DFT results

Calculations on orthorhombic TiCuZnAl in Pmmm with PET-OMAD-S (machine-learned potential) yield a frequency of the lowest Γ-point optical mode (negative values denote imaginary frequencies) of 131.2 cm-1.

With HSE06, we obtain for cubic Ca2CdSi in Fm-3m a frequency of the lowest Γ-point optical mode (negative values denote imaginary frequencies) of 104.5 cm-1.

With PBEsol, we obtain for delafossite ScCuO2 in R-3m a frequency of the lowest Γ-point optical mode (negative values denote imaginary frequencies) of 131.6 cm-1, a direction-averaged optical dielectric constant of 6.066, a zero-frequency electronic refractive index (directional average) of 2.463 and a double refraction (ne − no) of -0.165.

Calculations on monoclinic Rh3Cu6InSn2 in C2/m (strained +1.5% in shear between [010] and [100]) with r2SCAN yield a frequency of the lowest Γ-point optical mode (negative values denote imaginary frequencies) of 72.34 cm-1.

With MACE-MPA-0 (machine-learned potential), we obtain for tetragonal SrMg2H6 in P4/mmm a frequency of the lowest Γ-point optical mode (negative values denote imaginary frequencies) of 143.1 cm-1.

Calculations on 2H-WSe2 (uniaxial strain ∥ [11-20]: +3%) with rev-vdW-DF2 yield a frequency of the lowest Γ-point optical mode (negative values denote imaginary frequencies) of 21.17 cm-1, a directionally averaged lattice thermal conductivity κL at 300 K of 32.31 W/m·K, a phonon thermal conductivity perpendicular to the c-axis at 300 K of 47.41 W/m·K, a κL along the c axis at 300 K of 2.105 W/m·K and a direction-averaged lattice contribution to the thermal conductivity at 300 K with every element isotopically pure of 34.47 W/m·K. In experiments on unstrained WSe2 (P63/mmc), the thermal conductivity is 40 W/(m K) (in the basal plane, 295 K, time-domain thermoreflectance) and the thermal conductivity is 2.45 W/(m K) (along c, 295 K, time-domain thermoreflectance).

With r2SCAN, we obtain for PdIn in Pm-3m (-2% biaxial strain in the (111) plane) a frequency of the lowest Γ-point optical mode (negative values denote imaginary frequencies) of 126.6 cm-1.

Calculations on orthorhombic CdZnSe2 in Pmc21 with PBEsol yield a frequency of the lowest Γ-point optical mode (negative values denote imaginary frequencies) of 35.72 cm-1, a directionally averaged lattice thermal conductivity κL at 300 K of 5.824 W/m·K and a direction-averaged lattice contribution to the thermal conductivity at 300 K with every element isotopically pure of 5.936 W/m·K.